{"formula": "stishovite (SiO2)", "sg": "P42/mnm", "xc": "DFT-PBEsol", "remark": "doubtful", "average κL at room temperature [W m⁻¹ K⁻¹]": 78.39, "κ_lat ⊥ c at room temperature [W m⁻¹ K⁻¹]": 61.06, "lattice thermal conductivity in the c direction at room temperature [W m⁻¹ K⁻¹]": 113.1, "Tr(κL)/3 at room temperature with zero isotopic mass variance [W m⁻¹ K⁻¹]": 80.05, "expt.": "thermal conductivity = 80 W/(m K) (single crystal, 295 K, time-domain thermoreflectance)"}
{"formula": "half-Heusler HfNiSn", "sg": "F-43m, #216", "case": "(001)-plane biaxial strain: +3.6%", "xc": "PET-OMAD-S (machine-learned potential)", "average κL at room temperature [W m⁻¹ K⁻¹]": 10.60, "κ_lat ⊥ c at room temperature [W m⁻¹ K⁻¹]": 9.516, "lattice thermal conductivity in the c direction at room temperature [W m⁻¹ K⁻¹]": 12.77, "Tr(κL)/3 at room temperature with zero isotopic mass variance [W m⁻¹ K⁻¹]": 10.83, "expt.": "unstrained HfNiSn (F-43m): thermal conductivity = 12 W/(m K) (300 K); unstrained HfNiSn (MgAgAs type, F-43m): thermal conductivity = 7 W/(m K) (298 K, approximate value)"}
{"formula": "trigonal BaMg₂Sb₂", "sg": "P-3m1, #164", "case": "(0001)-plane biaxial strain: +1.6%", "xc": "PET-OMAD-S+D3(BJ) (machine-learned potential)", "average κL at room temperature [W m⁻¹ K⁻¹]": 6.193, "κ_lat ⊥ c at room temperature [W m⁻¹ K⁻¹]": 6.278, "lattice thermal conductivity in the c direction at room temperature [W m⁻¹ K⁻¹]": 6.023, "Tr(κL)/3 at room temperature with zero isotopic mass variance [W m⁻¹ K⁻¹]": 6.293}
{"formula": "C", "sg": "Fd-3m", "case": "-1.6% biaxial strain in the (001) plane", "xc": "PET-OMAD-S (machine-learned potential)", "average κL at room temperature [W m⁻¹ K⁻¹]": 2325, "κ_lat ⊥ c at room temperature [W m⁻¹ K⁻¹]": 2316, "lattice thermal conductivity in the c direction at room temperature [W m⁻¹ K⁻¹]": 2344, "Tr(κL)/3 at room temperature with zero isotopic mass variance [W m⁻¹ K⁻¹]": 3070, "expt.": "unstrained C (diamond, Fd-3m): thermal conductivity = 2000 W/(m K), thermal conductivity = 2000 W/(m K) (type I)"}
{"formula": "zinc-blende ZnS", "sg": "F-43m", "case": "+1.5% biaxial strain in the (001) plane", "xc": "PET-OMat-S (machine-learned potential)", "average κL at room temperature [W m⁻¹ K⁻¹]": 29.40, "κ_lat ⊥ c at room temperature [W m⁻¹ K⁻¹]": 28.87, "lattice thermal conductivity in the c direction at room temperature [W m⁻¹ K⁻¹]": 30.47, "Tr(κL)/3 at room temperature with zero isotopic mass variance [W m⁻¹ K⁻¹]": 31.77, "expt.": "unstrained ZnS (F-43m): thermal conductivity = 27 W/(m K) (300 K); unstrained ZnS (zincblende, F-43m): thermal conductivity = 0.26 W/(cm K) (300 K)"}
{"formula": "trigonal CaCd₂P₂", "sg": "P-3m1, #164", "case": "(0001)-plane biaxial strain: +1.2%", "xc": "PET-OMAD-S (machine-learned potential)", "average κL at room temperature [W m⁻¹ K⁻¹]": 2.882, "κ_lat ⊥ c at room temperature [W m⁻¹ K⁻¹]": 3.090, "lattice thermal conductivity in the c direction at room temperature [W m⁻¹ K⁻¹]": 2.466, "Tr(κL)/3 at room temperature with zero isotopic mass variance [W m⁻¹ K⁻¹]": 2.919}
{"formula": "fluorite CdF₂", "sg": "Fm-3m, #225", "case": "(001)-plane biaxial strain: -1.6%", "xc": "PET-OMat-S (machine-learned potential)", "average κL at room temperature [W m⁻¹ K⁻¹]": 3.489, "κ_lat ⊥ c at room temperature [W m⁻¹ K⁻¹]": 3.434, "lattice thermal conductivity in the c direction at room temperature [W m⁻¹ K⁻¹]": 3.599, "Tr(κL)/3 at room temperature with zero isotopic mass variance [W m⁻¹ K⁻¹]": 3.496, "expt.": "unstrained CdF2 (Fm-3m): thermal conductivity = 4.3 W/(m K) (300 K), thermal conductivity = 4.4 W/(m K) (300 K, steady-state longitudinal heat flow)"}
{"formula": "tetragonal NiSi₃P₄", "sg": "I-42m, #121", "case": "(001)-plane biaxial strain: -1%", "xc": "PET-MAD-S 1.6+D3(BJ) (machine-learned potential)", "average κL at room temperature [W m⁻¹ K⁻¹]": 26.82, "κ_lat ⊥ c at room temperature [W m⁻¹ K⁻¹]": 27.79, "lattice thermal conductivity in the c direction at room temperature [W m⁻¹ K⁻¹]": 24.88, "Tr(κL)/3 at room temperature with zero isotopic mass variance [W m⁻¹ K⁻¹]": 27.53, "expt.": "unstrained NiSi3P4 (I-42m): thermal conductivity = 10 W/(m K) (polycrystal, 300 K, PPMS thermal transport option)"}
{"formula": "rhombohedral MgCN₂", "sg": "R-3m, #166", "xc": "DFT-PBEsol", "remark": "doubtful", "average κL at room temperature [W m⁻¹ K⁻¹]": 23.84, "lattice thermal conductivity in the c direction at room temperature [W m⁻¹ K⁻¹]": 27.12}
{"formula": "tetragonal BaO₂", "case": "pressurized to 5 GPa", "xc": "PET-OMat-S+D3(BJ) (machine-learned potential)", "average κL at room temperature [W m⁻¹ K⁻¹]": 6.103, "κ_lat ⊥ c at room temperature [W m⁻¹ K⁻¹]": 6.478, "lattice thermal conductivity in the c direction at room temperature [W m⁻¹ K⁻¹]": 5.355, "Tr(κL)/3 at room temperature with zero isotopic mass variance [W m⁻¹ K⁻¹]": 6.125}
{"formula": "ZB InP", "xc": "DFT-PBEsol", "average κL at room temperature [W m⁻¹ K⁻¹]": 62.53, "Tr(κL)/3 at room temperature with zero isotopic mass variance [W m⁻¹ K⁻¹]": 63.20, "expt.": "thermal conductivity = 0.67 W/(cm K) (zincblende, 300 K, n-type, 7e15 to 2e17 cm-3, macrocrystalline)"}
{"formula": "tetragonal Zn₂SeTe", "sg": "P-4m2, #115", "case": "under uniaxial strain of +3% in the [001] direction", "xc": "PET-MAD-S 1.6 (machine-learned potential)", "average κL at room temperature [W m⁻¹ K⁻¹]": 14.41, "κ_lat ⊥ c at room temperature [W m⁻¹ K⁻¹]": 14.42, "lattice thermal conductivity in the c direction at room temperature [W m⁻¹ K⁻¹]": 14.38, "Tr(κL)/3 at room temperature with zero isotopic mass variance [W m⁻¹ K⁻¹]": 15.09}